DFT results

the O'3-NaNiO$_{2}$ (100) surface in No. 12 (5.0 Å film) was studied in DFT (PBEsol), where its calculated energy gap equals 0.23 eV.
Within DFT-LDA, a P atom occupying a S lattice site (P$_\text{S}$) (site 1 of 3) in ordered ZnS$_{0.75}$Se$_{0.25}$ in No. 156 (1 in 12) is found to have a substitution energy E$_{sub}$ of 2.35 eV.
Within PBEsol+U, an In atom occupying a Cr lattice site (In$_\text{Cr}$) in BaCrO$_{2}$ in No. 123 (1 in 8) is found to have a total spin magnetic moment of the cell of 3 Bohr magnetons and a maximum spin magnetic moment on a single atom of 3.503 Bohr magnetons.
Within DFT-LDA, an ultrathin sheet of Bi$_{2}$Te$_{2}$S in No. 166 (2 layers) is found to have a directionally averaged hole effective mass (harmonic mean) of 0.292 m0.
The (110) surface of δ′-Ti2N in I41/amd (10.2 Å film) was studied in DFT (PBEsol), where its work function equals 3.31 eV.
Within DFT (PBE), I substituting for Se in Cu2ZnSnSe4 in I-42m (1 in 20) is found to have a cell length a of 5.812 angstrom, a c-axis length of 11.57 angstrom, an average nearest-neighbor distance at the 4-coordinate dopant site of 2.836 angstrom and a lattice volume change on a per-atom basis of 1.910 %.
ZrPtS$_{2}$Se$_{2}$ in No. 6 was studied in r2SCAN+D3(BJ), where its electron effective mass m* equals 0.39 m0.
HfZrCl8 in P2 was studied in PBE+D3(BJ), where its Hill shear modulus equals 6.15 GPa, its VRH-averaged elastic modulus E equals 15.52 GPa, its frequency of the highest optical mode at Γ in the computed cell equals 391.4 1/cm and its ΔE$_{mix}$ vs. P2/c HfCl$_{4}$ and P2/c ZrCl$_{4}$ equals -0.085 meV/atom.
Within r2SCAN meta-GGA, hexagonal WO3 in P6/mmm is found to have an atomic volume of 14.9 Å3/atom. In the lab, it shows a volume of 14.99 Å³/atom (diffraction).
Within r2SCAN meta-GGA, the TiWCP (11$\bar{2}$0) surface in No. 160 (4.7 Å film) is found to have a surface energy γ of 2.02 J/m².
the SiO$_{2}$ (110) surface in No. 20 (4.3 Å film) was studied in rigid-ion Morse (force field), where its surface energy γ equals 1.31 J/m². In experiments on SiO2 (phase not stated), the mean surface energy is 0.287 J/m².
Within DFT (PBEsol), a Ga atom occupying a Mg lattice site (Ga$_\text{Mg}$) in ilmenite-type MgMnO$_{3}$ (1 in 8) is found to have a cell length a of 4.931 angstrom, a c-axis length of 13.64 angstrom, an average nearest-neighbor distance at the 6-coordinate dopant site of 2.034 angstrom and a lattice volume change on a per-atom basis of -0.098 %.
Within DFT (PBEsol), In substituting for Ge in Co4GeSi3 in R3 (1 in 4) is found to have a calculated occupied-unoccupied gap of 0.000 eV.
Within DFT (PBEsol), a slab cut parallel to the (11$\bar{2}$0) plane of MoC (about 7 Å thick, with P for the outermost C) is found to have a calculated energy gap of 0.00 eV.
Within r2SCAN meta-GGA, a Sb atom occupying a Si lattice site (Sb$_\text{Si}$) (next to 2 Mo, 6 Si, 3 Ti and 1 W) in Ti$_{2}$WMoSi$_{4}$ in No. 25 (6.25% Sb) is found to have a density of states within about 0.4 eV of the Fermi energy of 0.455 states/eV per atom.
Within revPBE, the Co$_{2}$ZrSi$_{2}$ (100) surface in No. 139 (7.4 Å film) is found to have a work function of 4.41 eV.